| Formula | Symmetry | Functional | Result | expt. |
|---|---|---|---|---|
| BiSbF6 | R3, #146 | r2SCAN+rVV10 | maximum zone-center phonon frequency without the nonanalytic correction 564 cm⁻¹; dominant Raman peak position (120–400 cm⁻¹ window) 133 cm⁻¹; dS/dΩ of the strongest Raman line within 120–400 cm⁻¹ 95.0 10⁻⁹ per cm and steradian; total Raman efficiency S_tot in the 120–400 cm⁻¹ window without LO lines 185.9 10⁻⁹ per cm and steradian; area of the most intense Raman band in the 120–400 cm⁻¹ range as a percentage of the full-spectrum area 24 % | - |
| Tl2WO4 | C2, #5 | r2SCAN | maximum zone-center phonon frequency without the nonanalytic correction 931 cm⁻¹; dominant Raman peak position (120–400 cm⁻¹ window) 304 cm⁻¹; dS/dΩ of the strongest Raman line within 120–400 cm⁻¹ 93.8 10⁻⁹ per cm and steradian; total Raman efficiency S_tot in the 120–400 cm⁻¹ window without LO lines 388.2 10⁻⁹ per cm and steradian; area of the most intense Raman band in the 120–400 cm⁻¹ range as a percentage of the full-spectrum area 10 % | - |
| RbK(IO3)2 | P21/c | r2SCAN | maximum zone-center phonon frequency without the nonanalytic correction 806 cm⁻¹ | - |
| BiCl3 | P-3 | r2SCAN+rVV10 | maximum zone-center phonon frequency without the nonanalytic correction 275 cm⁻¹; dominant Raman peak position (120–400 cm⁻¹ window) 246 cm⁻¹; dS/dΩ of the strongest Raman line within 120–400 cm⁻¹ 2174.5 10⁻⁹ per cm and steradian; total Raman efficiency S_tot in the 120–400 cm⁻¹ window without LO lines 3229.7 10⁻⁹ per cm and steradian; area of the most intense Raman band in the 120–400 cm⁻¹ range as a percentage of the full-spectrum area 41 % | - |
| KSnBr2F | Imm2, #44 | r2SCAN+rVV10 | maximum zone-center phonon frequency without the nonanalytic correction 230 cm⁻¹ | - |
| CsPb2Cl4F | I4/mcm, #140 | r2SCAN+rVV10 | maximum zone-center phonon frequency without the nonanalytic correction 245 cm⁻¹ | - |
| Hf2PdH2 | I4/mmm, #139 | r2SCAN | maximum zone-center phonon frequency without the nonanalytic correction 1209 cm⁻¹; minimum optical vibrational frequency 99 cm⁻¹; frequency ω for in-phase motion of hydrogen and its periodic copies 1150 cm⁻¹ | - |
| beta-GdH2 | - | r2SCAN | maximum zone-center phonon frequency without the nonanalytic correction 1094 cm⁻¹; minimum optical vibrational frequency 889 cm⁻¹; frequency ω for in-phase motion of hydrogen and its periodic copies 994 cm⁻¹ | - |
| RbGaBr3 | P21/c | r2SCAN+rVV10 | maximum zone-center phonon frequency without the nonanalytic correction 314 cm⁻¹; dominant Raman peak position (120–400 cm⁻¹ window) 166 cm⁻¹; dS/dΩ of the strongest Raman line within 120–400 cm⁻¹ 342.1 10⁻⁹ per cm and steradian; total Raman efficiency S_tot in the 120–400 cm⁻¹ window without LO lines 384.7 10⁻⁹ per cm and steradian; area of the most intense Raman band in the 120–400 cm⁻¹ range as a percentage of the full-spectrum area 40 % | - |
| CaTiF6 | R-3, #148 | r2SCAN | maximum zone-center phonon frequency without the nonanalytic correction 647 cm⁻¹; dominant Raman peak position (120–400 cm⁻¹ window) 275 cm⁻¹; dS/dΩ of the strongest Raman line within 120–400 cm⁻¹ 21.1 10⁻⁹ per cm and steradian; total Raman efficiency S_tot in the 120–400 cm⁻¹ window without LO lines 30.9 10⁻⁹ per cm and steradian; area of the most intense Raman band in the 120–400 cm⁻¹ range as a percentage of the full-spectrum area 23 % | - |
| ThCoAsH2 | P63/mmc, #194 | r2SCAN | maximum zone-center phonon frequency without the nonanalytic correction 1633 cm⁻¹; minimum optical vibrational frequency 72 cm⁻¹; frequency ω for in-phase motion of hydrogen and its periodic copies 1167 cm⁻¹ | - |
| LiI | P63mc, #186 | r2SCAN+rVV10 | maximum zone-center phonon frequency without the nonanalytic correction 314 cm⁻¹ | LiI (Fm-3m): highest zone-centre phonon = 144 cm⁻¹ (film, far-infrared transmission) |